Simulation summary

[DFT (PBE)] InBPSb (space group Pmm2): cell volume per atom = 22.0 Å³ per atom
[HSE06 hybrid DFT] Cs2TaNbO6 (space group P4/mmm): calculated direct band gap = 2.473 eV
[HSE06@PBE] rocksalt CaS (space group Fm-3m): calculated direct band gap = 4.418 eV; vs lab value: smallest direct gap 5.34 eV
[DFT (PBE)] Cd2HgZnSe4 (space group Cm), -1% biaxial strain in the (001) plane: first-shell Hg bond distance (max.) = 2.719 Å, lattice strain Δd/d_0 of the (001) planes = 1.120 %
[r2SCAN meta-GGA] TaOS (space group Cmmm): mean density of states in a window of roughly ±0.2 eV centred on E_F = 0.424 states/eV per atom
[SevenNet-0 (machine-learned potential)] AlSb, +3% uniaxial deformation along [001]: cell volume per atom = 30.5 Å³ per atom; vs lab value: unstrained AlSb (F-43m): volume 28.86 Å³/atom (diffraction)
[r2SCAN meta-GGA] Rb2Te (space group Fm-3m), lattice parameters set to Rb2Se values: lowest zone-centre optic mode frequency (negative when imaginary) = 90.57 cm^-1
[DFT-LDA] SnHg2NiLi4 (space group R3m), +1.6% uniaxial deformation along [0001]: mean density of states in a window of roughly ±0.2 eV centred on E_F = 0.342 states/eV per atom
[WC] ZrGeSi (space group C2/c): mean density of states in a window of roughly ±0.2 eV centred on E_F = 0.327 states/eV per atom
[r2SCAN meta-GGA] MnO2 (space group Fm-3m) (remark: doubtful: it includes the strain energy of another functional's geometry): energy relative to the Fd-3m phase = 421.2 meV per atom
[PET-OMat-S (machine-learned potential)] VNb2MoSi8 (space group P4/mmm): single-crystal elastic constant C44 = 161.2 GPa
[DFT-LDA] In4Te2SeS (space group P3m1): enthalpy of formation = -0.41 eV per atom
[DFT (PBE)] ZnCuH3 (space group Pm-3m), P = 6 GPa: density of states at the Fermi energy = 0.217 states/eV per atom
[PET-OMAD-S (machine-learned potential)] ordered GeS0.5Se0.5 (space group P4/mmm): cell volume per atom = 20.3 Å³ per atom
[r2SCAN meta-GGA] ZrSe2, ultrathin sheet: lowest zone-centre optic mode frequency (negative when imaginary) = 110.8 cm^-1
[DFT (PBEsol)] TaNbCo6 (space group P-6m2) (remark: doubtful: the k-mesh, or the interpolation on it, may be too coarse): mean density of states in a window of roughly ±0.2 eV centred on E_F = 0.936 states/eV per atom
[PBE+D3(BJ)] InLi2Sb (space group P4/mmm), under biaxial strain of +0.8% in the (001) plane: mean density of states in a window of roughly ±0.2 eV centred on E_F = 0.283 states/eV per atom, average v_F = 10.07 10⁵ m/s
[DFT (PBEsol)] CrBO3 (space group R-3c), (0001)-layered antiferromagnetic order: theoretical density = 4.316 g/cc, average distance from each atom to its closest neighbor = 1.503 Å
[optB88-vdW] CsLiO (space group P63/mmc): single-crystal elastic constant C13 = 16.70 GPa, single-crystal elastic constant C33 = 92.43 GPa, single-crystal elastic constant C44 = 17.24 GPa, Hill-averaged Poisson ratio = 0.267, aggregate compressional wave velocity V_P = 3.923 km s⁻¹, transverse sound velocity v_t of the polycrystalline aggregate = 2.211 km s⁻¹
[DFT (PBEsol)] BiBa2SbO6 (space group P4/mmm), shear strain of +1.2% between the [001] and [110] directions: mean density of states in a window of roughly ±0.2 eV centred on E_F = 0.149 states/eV per atom, energy difference ΔE with respect to the unstrained lattice = 0.361 meV per atom, stress in shear = 0.608 GPa
[SevenNet-l3i5 (machine-learned potential)] KScZr2O6 (space group P4/mmm) (remark: without LO-TO splitting): highest-frequency Γ mode without LO–TO splitting = 814 cm^-1
[rVV10] AlB3P4 (space group C2/m): enthalpy of formation = -0.01 eV per atom
[DFT (PBE)] Co6FeMn (space group Fm-3m): mean density of states in a window of roughly ±0.2 eV centred on E_F = 1.441 states/eV per atom, electron spin polarization in an energy window around E_F = -18.81 %, Voigt–Reuss–Hill shear modulus = 80.93 GPa, VRH Young's modulus = 206.0 GPa, single-crystal elastic constant C11 = 206.6 GPa, single-crystal elastic constant C12 = 123.5 GPa
[vdW-DF-cx] SnGe2SiO8 (space group Cmm2), under biaxial strain of -1% in the (001) plane: electron effective mass m* = 0.23 m₀